Simulation summary

Compound  Space group  Case  measured  Method  Remark  Result
monoclinic AgCuS$_{2}$  P2$_{1}$/c, No. 14  (010) surface plane, 7.2 Å film  -  DFT (PBE)  -  density of states within about 0.2 eV of the Fermi energy 0.570 states/eV per atom
3R-molybdenum(IV) selenide  -  atomically thin sheet, 2 layers  -  optB88-vdW  doubtful  E$_{vac}$ − E$_{CBM}$ 4.17 eV
cubic ordered Sn$_{0.875}$Si$_{0.125}$  P$\bar{4}$3m, No. 215  neutral vacant Si site (Va$_\text{Si}$), 32-atom cell  -  DFT (PBE)  -  mean outward NN displacement Δr around the defect -0.515 Å; largest atomic shift in the host crystal 0.515 Å
hexagonal BaSn$_{3}$  P6$_{3}$/mmc, No. 194  (0001) surface plane, 8.1 Å film  bulk BaSn3 (P63/mmc): band gap = 0 eV (metallic, no gap)  DFT (PBEsol)  -  calculated bandgap energy 0.00 eV
β-elemental tin  -  (110) surface plane, 8.2 Å film  Sn (I41/amd): work function = 4.4 eV (clean surface in vacuum)  RPBE  -  electron work function 4.28 eV
Si2CGe  Cm  neutral Ge vacancy (site 3 of 3), 36-atom cell, from the pure elements  -  DFT (PBE)  doubtful: it includes the strain energy of another functional's geometry  ΔE$_{f}$ 0.36 eV
D022 VAl3  I4/mmm  Si substituting for Al (site 1 of 2), 1 in 27  -  DFT (r2SCAN)  -  density of states within about 0.4 eV of the Fermi energy 0.214 states/eV per atom
CuVSSe  Pmm2  -  -  PW91  doubtful: it includes the strain energy of another functional's geometry  formation energy per atom -0.46 eV per atom
ordered TaTe$_{1.5}$S$_{0.5}$  -  atomically thin sheet  -  revPBE  -  calculated bandgap energy 0.00 eV
orthorhombic CHf$_{2}$NTi$_{2}$  Cmmm, No. 65  (010) surface plane, 3.8 Å film  -  rev-vdW-DF2  -  electron work function 3.77 eV
tetragonal Al$_{3}$NiRu  I4mm, No. 107  (110) surface plane, 8.6 Å film  -  DFT (PBEsol)  -  density of states within about 0.2 eV of the Fermi energy 0.443 states/eV per atom
trigonal Al$_{2}$GaN$_{3}$  P3m1, No. 156  Si replacing Al (Si$_\text{Al}$) (site 2 of 2), 1 in 8  Al2GaN3 (alloy, P63mc): band gap = 4.87 eV (film, optical transmittance and reflectance)  hybrid DFT (HSE06)  -  calculated maximum gap around the Fermi energy 3.845 eV; calculated HOMO-LUMO energy gap ΔE$_{HL}$ 0.000 eV
orthorhombic ordered W$_{0.5}$Mo$_{0.5}$O$_{3}$  Pmn2$_{1}$, No. 31  -  -  DFT (LDA)  doubtful: it includes the strain energy of another functional's geometry  formation energy per atom -2.33 eV per atom
tetragonal In$_{3}$P$_{2}$Sb  I$\bar{4}$m2, No. 119  -  -  DFT (PBEsol)  -  single-crystal elastic constant C44 33.50 GPa; ν$_{VRH}$ 0.300; polycrystalline longitudinal sound velocity 4.201 km s⁻¹; isotropic aggregate V$_{S}$ 2.245 km s⁻¹; Debye characteristic temperature from elastic data 245.2 K
rhombohedral AsSbSnZn  R3m, No. 160  (11$\bar{2}$0) surface plane, 6.4 Å film  -  BLYP  doubtful  density of states within about 0.2 eV of the Fermi energy 0.262 states/eV per atom
tetragonal ordered Sc$_{0.6}$Ga$_{0.2}$Al$_{0.2}$N  I4mm, No. 107  -  -  DFT (r2SCAN)  -  direction-averaged hole mass m$_{h}$ (harmonic mean) 0.343 m0
CoAuAl3  P3m1  (11-20) surface, 6.1 Å film  -  PET-OMat-S (machine-learned potential)  -  surface energy 1.32 J/m2
orthorhombic Ge$_{2}$MoSi$_{4}$W$_{2}$  Fmm2, No. 42  (100) surface plane, 4.6 Å film  -  r2SCAN+SOC  doubtful: it includes the strain energy of another functional's geometry  surface energy 2.00 J/m2
diamond-cubic germanium  -  neutral Ge vacancy (Va$_\text{Ge}$), 32-atom cell, from the pure elements  Ge (diamond cubic, Fd-3m): vacancy formation energy = 2 eV (approximate, charged vacancies, quenching)  GFN1-xTB (tight binding)  -  ΔE$_{f}$ 1.07 eV
monoclinic ordered Mg$_{0.8}$Zn$_{0.2}$O  C2/m, No. 12  (100) surface plane, 17.2 Å film  -  DFT (PBEsol)  -  surface energy 3.08 J/m2
AlInI6O18  P3  -  -  PBEsol+D3(BJ)  doubtful: it includes the strain energy of another functional's geometry  formation energy per atom -0.75 eV per atom
trigonal ordered In$_{0.5}$Ga$_{0.25}$Al$_{0.25}$N  P3m1, No. 156  (11$\bar{2}$0) surface plane, 6.7 Å film  -  PBE0@PBE  -  E$_{vac}$ − E$_{CBM}$ 3.98 eV
MoSi2-type AlAu$_{2}$  -  -  AlAu2 (γ): formation enthalpy = -104.7 kJ/mol, or -0.3617 eV/atom  DFT (PBEsol)  -  formation energy per atom -0.36 eV per atom
Ag  Fm-3m  (001) surface, 16.2 Å film  Ag (Fm-3m): mean surface energy = 1.14 J/m² (crystal-vapor)  DFT (PBE)  doubtful: it includes the strain energy of another functional's geometry  surface energy 0.93 J/m2